DFT results

Ga2Al2P3As (Pm) / HSE06@PBE / calculated band-gap energy: 1.97 eV
Ga3AsSb2(010) slab (Imm2, orthorhombic), 12.7 Å film / DFT (PBEsol) / calculated band-gap energy: 0.30 eV
ordered Mg0.25Zn0.75O (P-43m, cubic) / GW (G0W0 from PBE) / calculated band-gap energy: 2.27 eV [observed: Mg0.25Zn0.75O (alloy, wurtzite, P63mc): band gap = 3.8 eV (film, 300 K, optical absorption)]
B2NP (R3m, rhombohedral) / PW91 / calculated band-gap energy: 0.29 eV
ordered Mg0.25Cd0.75O (Pm-3m, cubic) / DFT (LDA) / calculated band-gap energy: 0.00 eV
Rb4SeS (P4/mmm) / DFT (PBE) / calculated band-gap energy: 1.84 eV
zirconium orthosilicate (I41/amd, tetragonal) / DFT (PBE) / calculated band-gap energy: 4.73 eV [observed: band gap = 6.5 eV (body-centred tetragonal, approximate)]
Al2NP(11-20) slab (P3m1, trigonal), 6.9 Å film / LAK / calculated band-gap energy: 2.19 eV
SrAgSeF(100) slab (P4/nmm, tetragonal), 8.4 Å film / HSE06@PBE / calculated band-gap energy: 1.67 eV
ordered Sn0.75Ge0.25O2 (C222, orthorhombic) / HSE06@PBE / calculated band-gap energy: 3.10 eV
indium zinc sulfide (P63mc, hexagonal) / PBEsol0 / calculated band-gap energy: 1.68 eV [observed: band gap = 2.5 eV (hexagonal, powder, 300 K, UV-Vis diffuse reflectance)]
Zn6Te2S3Se (Pmm2, orthorhombic) / PBE0@PBE / calculated band-gap energy: 2.84 eV
Sr3Hg2(100) slab (P4/mbm, tetragonal), 13.7 Å film / DFT (PBE) / calculated band-gap energy: 0.00 eV
rock-salt zirconium monocarbide(001) slab, 11.8 Å film / DFT (PBEsol) / calculated band-gap energy: 0.00 eV
NbP (I41md), (100) surface, 8.4 Å film / hybrid DFT (HSE06) (remark: doubtful: the step to a band edge, which was taken from another method's bands, may not hold here) / calculated band-gap energy: 0.00 eV [observed: bulk NbP (I41md): band gap = 0 eV (a metal, no gap)]
GaAl2AsSb2 (Imm2, orthorhombic) / PBE+D3(BJ) / calculated band-gap energy: 0.57 eV
ordered Si0.5Ge0.5 (Pm, monoclinic) / hybrid DFT (HSE06) / calculated band-gap energy: 0.85 eV [observed: Si0.5Ge0.5 (alloy, amorphous): optical gap = 1.45 eV (film, hydrogenated a-Si,Ge:H, about 50 at.% Ge, glow discharge, Tauc plot)]
2H beta-gallium(II) selenide / HSE06@PBE / calculated band-gap energy: 1.72 eV [observed: band gap = 2.0 eV]
antifluorite lithia / HSE06+D3(BJ) / calculated band-gap energy: 6.60 eV [observed: band gap = 8.0 eV (single crystal)]
rock-salt magnesium selenide(001) slab (Fm-3m, cubic), 16.3 Å film / HSE06@PBE / calculated band-gap energy: 2.78 eV [observed: bulk MgSe (zinc blende, F-43m): band gap = 4.05 eV (300 K)]
In2Al3As5 (C2) / HSE06@PBE / calculated band-gap energy: 1.72 eV
zinc telluride, (10-10)-cut slab, about 7 Å thick / GLLB-SC / calculated band-gap energy: 2.90 eV
Na8Tl2Cl3F5Br2 (Pm) / HSE06@PBE / calculated band-gap energy: 2.53 eV
L12 MnNi3(111) slab, 6.1 Å film / DFT (PBE) / calculated band-gap energy: 0.00 eV [observed: bulk MnNi3 (ordered fcc, Pm-3m): band gap = 0 eV (metallic, no gap)]